- HfO2 (P42/nmc), (100) surface, 5.3 Å film: HSE06@PBE calculated E$_g$^dir 4.206 eV [measured: bulk HfO2 (monoclinic, P21/c): smallest direct gap 5.61 eV (powder, 300 K, diffuse reflectance)]
- CaO, (001) film, about 14 Å thick, with Mg for the outermost Ca: HSE06 calculated E$_g$^dir 4.406 eV
- ordered Hg$_{0.4}$Zn$_{0.6}$S$_{0.8}$Se$_{0.2}$ (R3m, rhombohedral), (11-20) facet, 4.0 Å film: HSE06 calculated E$_g$^dir 2.873 eV
- S$_4$SnZr, (110) film, about 8 Å thick ({100} on the underlying cubic axes): HSE06@PBE calculated E$_g$^dir 1.879 eV
- CuGaPCl (R3m), (11-20) surface, 7.7 Å film: HSE06 calculated E$_g$^dir 2.958 eV
- SSeSn (P6$_3$mc, hexagonal), sheet, 3 layers: r²SCAN+D3(BJ) calculated E$_g$^dir 1.113 eV
- ordered GaP$_{0.5}$As$_{0.5}$ (P3m1, trigonal), (11-20) facet, 3.9 Å film: HSE06@PBE calculated E$_g$^dir 2.570 eV [measured: GaP0.5As0.5 (alloy, F-43m): smallest direct gap 2.04 eV (polycrystal, 1e+17 carriers per cm³, 300 K, electroreflectance)]
- ferroelectric LiNbO3 (R3c), (11-20) surface, 7.8 Å film: HSE06@PBE calculated E$_g$^dir 4.913 eV [measured: bulk LiNbO3 (R3c): smallest direct gap 4.3 eV (single crystal, 298 K, direct transition)]